| Formula | Symmetry | Method | Result | experiment |
|---|---|---|---|---|
| monoclinic NaTlPbO2 | C2/m, no. 12 | HSE06 | theoretical direct gap Eg^dir 2.20 eV | - |
| Fe3CrO6 | P1 | r2SCAN+U | theoretical direct gap Eg^dir 1.74 eV | - |
| hexagonal SrCuSb | P63/mmc, no. 194 | r2SCAN | theoretical direct gap Eg^dir 0.78 eV | - |
| monoclinic Li3Sr2MnN4 | C2/c, no. 15 | r2SCAN | theoretical direct gap Eg^dir 1.29 eV | - |
| rhombohedral RbKMgF4 | R3m, no. 160 | PBE0 | theoretical direct gap Eg^dir 8.50 eV; density ρ 2.64 g/cm³; energy above the lowest-energy combination of other phases 179 meV per atom | - |
| orthorhombic Cs2O | Pnma, no. 62 | r2SCAN | theoretical direct gap Eg^dir 1.15 eV | Cs2O (R-3m): smallest direct gap = 2.2 eV (powder, 4.2 K, optical absorption) |
| RbMn2Zn2As3 | P4mm | HSE06 | theoretical direct gap Eg^dir 0.97 eV; density ρ 4.86 g/cm³ | - |
| rock-salt MnO | - | r2SCAN+U | theoretical direct gap Eg^dir 1.45 eV | - |
| triclinic PdTeBrCl | P-1, no. 2 | HSE06 | theoretical direct gap Eg^dir 1.72 eV | - |
| BiB3O6 | C2 | HSE06 | theoretical direct gap Eg^dir 5.83 eV | - |
| rhombohedral K2AgTeI | R-3m, no. 166 | HSE06 | theoretical direct gap Eg^dir 1.66 eV | - |
| orthorhombic Ag2SeS4 | Fmm2, no. 42 | PBE | theoretical direct gap Eg^dir 1.81 eV | - |